First-principles data

Formula  Symmetry  System  Method  Remark  Result  observed
Co2GeTe5  C2/m  -  r²SCAN+rVV10  -  computed band gap 0.0 eV  -
MoNaO2  I41/amd  -  r²SCAN+U  -  average volume per atom 11 Å³/atom  -
MnO4SiV  Pnma  -  r²SCAN+U  -  spin-spiral energy gain over the lowest collinear state 0.0 meV per magnetic atom; magnitude of the spin-spiral wave vector q 0 ° per nm; canting angle from collinear alignment of the spin spiral's closest spins that rotate relative to each other 0.00 deg; portion of the energy cost of twisting the magnetic order offset by frustrated couplings 60 %  -
Cs10CrAs14O4I2  P1  (010) surface, no spin  r²SCAN+rVV10  may be polar  surface energy 0.2 J m⁻²  -
Magnéli phase O7V4  -  -  r²SCAN+U  -  formation energy per atom -2.5 eV per atom  formation enthalpy -631 kcal/mol (298 K)
Fe5Mn4  I4/mmm  -  r²SCAN  -  average volume per atom 13 Å³/atom  -
Hf3P2S3  R-3m  -  r²SCAN+rVV10  -  magnetic moment per atom 0.0 Bohr magnetons per atom  -
O5RuV2  P1  -  r²SCAN+U  -  density 5.68 g cm⁻³; ΔE vs. competing phases 45 meV atom⁻¹  -
BiLaTi  P4/nmm  double counting: fixed, bands: pbesol, kelvin: 600  PBEsol+DMFT at 600 K with a fixed double counting  -  magnetic-ion share of the DMFT DOS at the gap edge where that share is smaller (0 if gapless or if a wide band sets the gap) 0.00 %  -
CoCsH3K  C2/m  -  r²SCAN  -  average volume per atom 28 Å³/atom  -
Ba3Sc2V2P2O5  I4/mmm  -  r²SCAN  -  K0 92 GPa  -
BaIrO4  Pm  -  r²SCAN  -  formation energy per atom -1.5 eV per atom  -
Ta51Ge14  P2  no spin  r²SCAN  -  average volume per atom 17 Å³/atom  -
Na3Os5Pb2  P4/nmm  -  r²SCAN  -  density 9.66 g cm⁻³; ΔE vs. competing phases 269 meV atom⁻¹; cohesion energy 4.81 eV per atom; electronic density of states at the Fermi level N(EF) 0.53 per eV per atom  -
GaLi2Mn2Te5(032)  P1  -  r²SCAN  -  surface energy 0.3 J m⁻²  -
CuN3Zr2  P-6m2  -  r²SCAN  -  average volume per atom 13 Å³/atom  -
Cs10Pb5Rb2S4Sn3Ti  P-1  -  HSE06  -  computed band gap 1.4 eV  -
Co2Ga5Mn(11-23)  R-3m  -  r²SCAN  -  electron work function 4.5 eV  -
B3Cr2La2  P-1  -  r²SCAN  -  magnetic moment per atom 0.0 Bohr magnetons per atom  -
Fe4Mn3Pd  Fmmm  -  r²SCAN  -  density 7.66 g cm⁻³; ΔE vs. competing phases 197 meV atom⁻¹; cohesion energy 3.99 eV per atom; electronic density of states at the Fermi level N(EF) 0.58 per eV per atom  -
Cu4O3Sr  C2/m  -  r²SCAN  -  formation energy per atom -1.1 eV per atom  -
MoMn3AlAs4  Cmc21  -  r²SCAN+rVV10  -  computed band gap 0.0 eV  -
Ba3O6W  Fm-3m  -  HSE06  -  computed smallest direct gap 4.13 eV  -
Nd2InGe2  P4/mbm  -  r²SCAN  -  average volume per atom 25 Å³/atom  volume 24.30 Å³/atom (diffraction)
O4SbV  I41md  -  r²SCANh  -  largest atomic magnetic moment 1.53 Bohr magnetons; volume magnetization μ0M 0.36 T; magnetic energy difference ΔE = E_other − EFM (lowest-energy other order) 2 meV per magnetic atom  -
GeIr5Mo4  Pmc21  -  PET-MAD, harmonic, on a structure that the potential relaxed and DFT didn't  -  lowest zone-center optical phonon frequency (MLIP, imaginary shown as negative) -6 1/cm; highest zone-centre mode wavenumber from an ML force field neglecting LO/TO splitting 283 1/cm; phonon ω_min over cell-doubling q (ML potential, < 0 if imaginary) -7 1/cm; MLIP minimum phonon frequency ω_min (negative if imaginary, otherwise 0) -7 1/cm; MLIP maximum phonon frequency 283 1/cm  -
AlO2Pt3(10-12)  P-3m1  -  r²SCAN  -  surface energy 1.6 J m⁻²  -
La3O13PaTh3  R-3  -  r²SCAN  -  average volume per atom 16 Å³/atom  -
AlCOY  P63mc  -  r²SCAN  -  average volume per atom 13 Å³/atom  -
Be2GeLa2Si  P63mc  -  r²SCAN  -  largest atomic magnetic moment 0.20 Bohr magnetons; volume magnetization μ0M 0.12 T; magnitude of the spin polarisation P at the Fermi energy 31 %  -
BaSnRuO5  R-3m  -  r²SCAN  the magnetic order is undecided  largest atomic magnetic moment 1.14 Bohr magnetons  -
BaSb2Sn2  P63/mmc  -  r²SCAN+rVV10  -  magnetic moment per atom 0.0 Bohr magnetons per atom  -